Computed values

Calculations on rhombohedral Mg3TeSe2 [R3m, rhombohedral] (compare: mixture) with LDA yield a volume V calculated within the local density approximation (LDA) of 27.49 A^3/atom and a LDA formation energy of -1.088 eV per atom.
With LDA, we obtain for cubic PCl5 (phosphorus pentachloride) [P-43m, cubic] (compare: elements) a volume V calculated within the local density approximation (LDA) of 27.64 A^3/atom and a LDA formation energy of -0.808 eV per atom. When PCl5 (tetragonal, P4/n) is measured, the formation enthalpy is -0.769 eV/atom (298 K).
Calculations on trigonal CuNiO2 [P3_121, trigonal] (compare: mixture) with LDA yield a volume V calculated within the local density approximation (LDA) of 8.83 A^3/atom, a LDA formation energy of -0.775 eV per atom and a maximum local magnetic moment (LDA) of 0.80 μB.
Calculations on orthorhombic ZrPtSi [Pnma, orthorhombic] (compare: mixture) with LDA yield a volume V calculated within the local density approximation (LDA) of 15.76 A^3/atom and a LDA formation energy of -1.245 eV per atom. In the lab, ZrPtSi (Pnma) shows a volume of 16.17 Å³/atom (295 K, diffraction).
With LDA, we obtain for PdSn4 [Ccce] (compare: mixture) a volume V calculated within the local density approximation (LDA) of 22.92 A^3/atom and a LDA formation energy of -0.275 eV per atom. Measurements on it find a volume of 23.55 Å³/atom (diffraction) and a formation enthalpy of -135 kJ/mol, or -0.2798 eV/atom.
With LDA, we obtain for cubic LiCu2Si [Fm-3m, cubic] (compare: elements) a volume V calculated within the local density approximation (LDA) of 11.04 A^3/atom and a LDA formation energy of -0.275 eV per atom. As measured, LiCu2Si (Fm-3m) has a volume of 12.04 Å³/atom (diffraction).
With LDA, we obtain for hexagonal Hf5Si3 [P6_3/mcm, hexagonal] (compare: mixture) a volume V calculated within the local density approximation (LDA) of 17.56 A^3/atom and a LDA formation energy of -0.804 eV per atom. When it is measured, the formation enthalpy is -559 kJ/mol (298 K).
Calculations on trigonal La2H3Se [P-3m1, trigonal] (compare: mixture) with LDA yield a volume V calculated within the local density approximation (LDA) of 15.68 A^3/atom and a LDA formation energy of -1.158 eV per atom.
With LDA, we obtain for orthorhombic Ru4Pt4Sb [Cmmm, orthorhombic] (compare: mixture) a volume V calculated within the local density approximation (LDA) of 15.37 A^3/atom and a LDA formation energy of -0.072 eV per atom.
Calculations on trirutile magnesium tantalate (compare: structure) with LDA yield a volume V calculated within the local density approximation (LDA) of 11.09 A^3/atom and a LDA formation energy of -3.200 eV per atom. In the lab, MgTa2O6 (P42/mnm) shows a volume of 11.38 Å³/atom (diffraction).
With LDA, we obtain for trigonal Li2Cu2Co5O10 [P-3m1, trigonal] (compare: mixture) a volume V calculated within the local density approximation (LDA) of 8.54 A^3/atom, a LDA formation energy of -1.430 eV per atom and a maximum local magnetic moment (LDA) of 0.29 μB.
With LDA, we obtain for rhombohedral Ti2B2C [R-3m, rhombohedral] (compare: mixture) a volume V calculated within the local density approximation (LDA) of 8.79 A^3/atom and a LDA formation energy of -1.059 eV per atom.